Calculated properties

* GeHCl3 in P21/c, #14: r2SCAN+D4 magnetization M 0.0 μB per atom
* KNiO2 in P21/c, #14: r2SCAN+U (remark: the magnetic order is undecided) magnetization M 0.0 μB per atom
* MnBr2 in P42/nmc, #137: r2SCAN+U+rVV10 magnetization M 0.0 μB per atom
* Yb2PtGe6 in Amm2, #38: r2SCAN magnetization M 0.0 μB per atom
* LiSrHTe in P3m1, #156: PBE magnetization M 0.0 μB per atom
* PbCuO2 in Imma, #74: r2SCAN+rVV10 magnetization M 0.0 μB per atom
* Lu2NiMnO6 in P21/c: PBE magnetization M 0.0 μB per atom [observed: saturation moment per atom 0.52 μB (2.5 K, magnetometry)]
* CaEuBe2O4 in I-4, #82: r2SCAN magnetization M 0.9 μB per atom
* Cs2AuAs in P3121: r2SCAN magnetization M 0.0 μB per atom
* KYCu2P2 in P63/mmc: HSE06 magnetization M 0.0 μB per atom
* LiBeAs in R-3m, #166: r2SCAN magnetization M 0.0 μB per atom
* Li2FeO3 in C2/m, #12: r2SCAN+U magnetization M 0.0 μB per atom
* Sr3Fe2O5Br2 in I4/mmm, #139: r2SCAN+U magnetization M 0.0 μB per atom
* Ac3BiFe4O12 in Pm, #6: r2SCAN+U magnetization M 0.0 μB per atom
* RbFeO2 in P212121: r2SCAN magnetization M 0.0 μB per atom
* Li5Zn4Pb in I41/a, #88: r2SCAN magnetization M 0.0 μB per atom
* LiBa4Bi3O12 in Im-3m, #229: r2SCAN magnetization M 0.0 μB per atom
* Li2BaSrBr6 in Pm: BEEF-vdW magnetization M 0.0 μB per atom
* Ba2MoO5 in Pnma: r2SCAN magnetization M 0.0 μB per atom
* Rb3Cr4F12 in R-3m: r2SCAN+U magnetization M 0.8 μB per atom
* Rb2CuTaS4 in Fddd, #70: r2SCAN magnetization M 0.0 μB per atom
* FePbAs in Pmma: r2SCAN magnetization M 0.0 μB per atom
* KTiF5 in Cmcm, #63: PBE magnetization M 0.0 μB per atom
* Na4SiS4 in P-421c: r2SCAN magnetization M 0.0 μB per atom
* TiFeCoGa in F-43m, #216: PBE magnetization M 0.0 μB per atom
* Ba3Cu5O10 in P-1, #2: r2SCAN magnetization M 0.0 μB per atom
* Co3Be2P in P-3m1: r2SCAN magnetization M 0.0 μB per atom
* Cs2MoO4 in Fd-3m, #227: HSE06 magnetization M 0.0 μB per atom
* PrVO4 in I41/amd, #141: r2SCAN (remark: 4f moments left out) magnetization M 0.0 μB per atom
* PH5Cl4 in C2/m, #12: r2SCAN+D4 magnetization M 0.0 μB per atom
* LiBeBN2 in P42/m: PBE magnetization M 0.0 μB per atom
* Ni(OH)2 in Pmn21, #31: r2SCAN+U+rVV10 magnetization M 0.0 μB per atom